Simulation summary

When Cu2LuLaO2S2 [P4mm, No. 99] is calculated with SevenNet-0 (machine-learned potential) (remark: without LO-TO splitting), the highest Γ-point phonon frequency is 503 1/cm. We ran PBEsol on Heusler SnPd2Lu (under +2.25% shear between [001] and [110]) and found that its bulk resistivity at room temperature is 43.3 micro-ohm cm. Measurements on unstrained SnPd2Lu (Fm-3m) find a resistivity of 64.4 μΩ cm (polycrystal, 300 K, ac van der Pauw four-probe). When zirconium cadmium carbide (Zr2CdC) [P6_3/mmc, No. 194] is calculated with AM05, the near-Fermi-level density of states (DOS, window half-width ≈ 0.2 eV) is 0.697 states/eV per atom. When AgCu3 [Pmmm] is calculated with PET-OMat-S (machine-learned potential), the E_form is 0.07 eV per atom. When NbAl intermetallic [P4/nmm, No. 129] is calculated with r²SCAN+SOC, the near-Fermi-level density of states (DOS, window half-width ≈ 0.2 eV) is 0.702 states/eV per atom and the average electron speed at the Fermi level is 4.047 10⁵ m/s. We ran PET-OMAD-S (machine-learned potential) on potassium gallium sulfide (KGaS2) [I4/mcm, No. 140] and found that its E_form is -1.03 eV per atom. When ordered Ga0.375Al0.625As [P3m1, No. 156] is calculated with r²SCAN, the mean atomic volume is 22.8 Å3/atom. We ran r²SCAN on Al2B3N5 [R3m] (at 5 GPa) and found that its min. optical phonon freq. at Γ (imag. as negative) is 148.9 1/cm, its average lattice thermal conductivity at 300 K is 91.42 W/(m·K), its in-plane (⊥ c) lattice thermal conductivity at 300 K is 112.0 W/(m·K) and its orientation-averaged phonon thermal conductivity at 300 K for isotopically pure material is 95.62 W/(m·K).